DFT results

Compound	Space group	System	Functional	Remark	Result	measured
L10 MnPd	P4/mmm	-	HSEsol	-	volume per atom 14.9 Å^3/atom	volume 14.84 Å³/atom (diffraction)
Ba2 Bi2 Mg2 O1	P6_3/mmc, #194	-	HSE06	-	calculated bandgap energy 1.26 eV	-
MoPbO4	P213	-	HSE06	-	volume per atom 17.6 Å^3/atom	MoPbO4 (I41/a): volume 14.90 Å³/atom (diffraction)
4H-Ag	P6_3/mmc, #194	uniaxial strain ε = +2.4% along [11-20]	PBEsol	-	calculated bandgap energy 0.00 eV	unstrained Ag (Fm-3m): band gap 0 eV (a metal, no gap)
KAu2PSe4	I222	-	BEEF-vdW	-	electron band mass 0.36 m_0	-
N5 V2 W3	P-6m2, #187	-	PBEsol	-	electrical resistivity at 300 K 19.4 micro-ohm cm	-
Bi2 Hf1 Mg1 O6	R3, #146	under +1.5% shear between [11-20] and [0001]	SevenNet-0 (machine-learned potential)	without LO-TO splitting	highest optical phonon frequency at Γ 658 1/cm	-
Mg2Y2Au2AgZn	P-4m2	-	PBEsol	-	bulk modulus B_0 83 GPa	-
Au1 Ba1 Cu1	P-6m2, #187	-	HSE06	-	volume per atom 27.2 Å^3/atom	-
Al2 Ga1 P3	C222_1, #20	-	r2SCAN	without LO-TO splitting	highest optical phonon frequency at Γ 454 1/cm	-
Cd4 S1 Se3	R3m, #160	biaxial ε_∥ = +1%, (0001) plane	HSE06	-	minimum optical phonon frequency ω_min at the Γ point (imaginary modes negative) 30.37 1/cm	-
Bi1 Sb1 Te3	P2/m, #10	1 GPa	rVV10	without LO-TO splitting	highest optical phonon frequency at Γ 149 1/cm	Bi1 Sb1 Te3 (alloy, R-3m) at ambient pressure: highest zone-centre phonon 155.5 cm⁻¹ (Raman)